DFT results

Formula	Space group	System	Functional	Remark	Result	lab value
lithium orthotantalate (Li3TaO4)	I-42m, #121	-	optB86b-vdW	-	cell volume per atom 11 Å3/atom	Li3TaO4 (C2/c): volume 9.43 Å³/atom (293 K, diffraction)
Ga5InPSb5	Pmm2, #25	-	r²SCAN	doubtful: the gap is so narrow that the bands may be inverted	electron band mass 0.03 m_e	-
In3GaAlN5	R3m	-	PET-MAD-S 1.6 (machine-learned potential)	-	lowest zone-centre optic mode frequency (negative when imaginary) 59.75 cm-1	-
RbClF	I4/mmm, #139	in the unit cell of CsClF	DFT-LDA	-	computed E_gap 2.9 eV	-
InAl3ZnCdO8	Cm, #8	-	GGA-PBEsol	-	Voigt–Reuss–Hill shear modulus 59.94 GPa; VRH Young's modulus 161.2 GPa; Γ-point frequency of the computational cell's topmost phonon branch 757.3 cm-1; ΔE_mix vs. R3m CdZnIn4O8 and R3m CdZnAl4O8 52.28 meV per atom; ν_H 0.345; polycrystalline P-wave velocity 6.797 km/s	-
Al4Pd3Fe	P4/mmm, #123	-	GGA-PBEsol	without LO-TO splitting	highest optical phonon frequency at Γ 391 cm-1	-
CaSbAsO6	P312, #149	-	HSE	doubtful: it includes the strain energy of another functional's geometry	E_form -1.9 eV atom⁻¹	-
Al3PtCo2	P4/mmm, #123	-	r²SCAN	-	lowest zone-centre optic mode frequency (negative when imaginary) 79.43 cm-1	-
Ga5N3P2	R-3m, #166	-	r²SCAN	-	N(E) within ~0.2 eV of E_F 0.210 states/eV per atom	-
In4Ga3AlAs8	P-4m2	-	GW (G₀W₀@HSE06)	-	computed E_gap 1.1 eV	-
HgMgO2	C2/c, #15	-	HSE	-	mean bond length at the Mg site for 6-fold coordination 2.145 Å	-
SrCaMn4Ge4	Cmmm	-	r²SCAN+rVV10	-	cell volume per atom 20 Å3/atom	-